Mo4STe7 (No. 6)
functional: LDA
calculated smallest direct gap: 0.717 eV

BiTeI, 2D form, isotropic in-plane strain of -1%
functional: r2SCAN
remark: doubtful
ionization energy: 6.18 eV

MgAl2ZrO6 (No. 155)
functional: revTPSS
calculated smallest direct gap: 3.829 eV

NaAg4Sb2 (No. 166), -1.5% uniaxial deformation along [1-100]
functional: PBEsol
volume: 21.9 Å³/atom

Ca3NiReSe7 (I4mm), at 1.5 GPa
functional: PBE
density of states within about 0.4 eV of the Fermi level: 0.554 states/eV per atom

CdZn2Te3 (No. 156)
functional: PBE
elastic constant C13: 23.63 GPa
elastic constant C33: 76.35 GPa
elastic constant C44: 16.05 GPa
Poisson's ratio (Hill average): 0.300
longitudinal speed of sound in a polycrystal: 3.427 km/s
transverse speed of sound in a polycrystal: 1.833 km/s

B1 LiH, -1.6% uniaxial deformation along [111]
functional: PET-OMAD-S (machine-learned potential)
volume: 7.7 Å³/atom
experiment: unstrained LiH (Fm-3m): volume = 8.45 Å³/atom (diffraction)

Zn2SeTe (R3m), -2% uniaxial strain along [0001]
functional: PBE0@PBE
calculated smallest direct gap: 2.155 eV
experiment: unstrained ZnSe0.5Te0.5 (alloy, F-43m): band gap = 2.3 eV

TiNb2MoN4 (No. 156), +1% (11-20) biaxial strain
functional: PBE
volume: 10.6 Å³/atom

Si2CGe (No. 156)
functional: PBE
density of states within about 0.2 eV of the Fermi level: 0.179 states/eV per atom

Pb4TeSe3 (No. 221), -3.6% strain along [111], no Poisson relaxation
functional: GFN1-xTB (tight binding)
remark: without LO-TO splitting
top optical phonon: 126 cm-1

Hf2S3Se (No. 164)
functional: PBE+D3(BJ)
hole mass (harmonic mean over directions): 0.307 m_e

Sc2Ge2Te5 (P-3m1), -1.2% biaxial strain in the (0001) plane
functional: PBE
calculated smallest direct gap: 0.746 eV

cubic fluorite SnO2
functional: LDA
volume: 10.7 Å³/atom
experiment: SnO2 (P42/mnm): volume = 11.91 Å³/atom (diffraction)

NaYAsBr (No. 123)
functional: PBEsol
volume: 24.4 Å³/atom

Ga3As2Sb (No. 156), lattice fixed to that of In3As2Sb
functional: SevenNet-l3i5 (machine-learned potential)
bulk modulus: 19 GPa

TaTi2N3 (No. 8)
functional: r2SCAN
density of states within about 0.2 eV of the Fermi level: 0.654 states/eV per atom

RuNiSn8 (No. 120)
functional: SevenNet-0 (machine-learned potential)
volume: 23.3 Å³/atom

Ta5P6 (No. 193), +1% uniaxial deformation along [11-20]
functional: PET-OMat-S (machine-learned potential)
volume: 16.8 Å³/atom

Ba2H3NO6 (No. 189), +2% uniaxial deformation along [0001]
functional: HSE06@PBE
calculated smallest direct gap: 4.512 eV

3C-SiC
functional: LDA
remark: doubtful: it includes the strain energy of another functional's geometry
energy of formation: -0.25 eV/atom
experiment: formation enthalpy = -65 kJ/mol (β, cubic, 298 K)

stishovite (SiO2) (P42/mnm)
functional: PBEsol+D3(BJ)
calculated band gap: 5.33 eV
experiment: optical gap = 8.75 eV (single crystal, 290 K, optical absorption threshold)

ZnSiN2 (No. 187)
functional: LDA
density of states within about 0.2 eV of the Fermi level: 0.272 states/eV per atom
mean Fermi velocity: 5.175 10⁵ m/s

bcc Fe
functional: PBEsol
elastic constant C12: 175.6 GPa
elastic constant C44: 132.1 GPa
largest spin moment on one atom: 2.136 μB
Poisson's ratio (Hill average): 0.299
longitudinal speed of sound in a polycrystal: 6.562 km/s
transverse speed of sound in a polycrystal: 3.515 km/s
experiment: C12 = 136 GPa (bcc, single crystal, 300 K, adiabatic), C44 = 116 GPa (bcc, 250 K), ordered moment = 2.22 μB (bcc, for Fe, polarised neutron diffraction), Poisson's ratio = 0.28 (α, 293 K), longitudinal speed of sound = 6.064 km/s (298 K), transverse speed of sound = 3224 m/s (293 K, soft iron)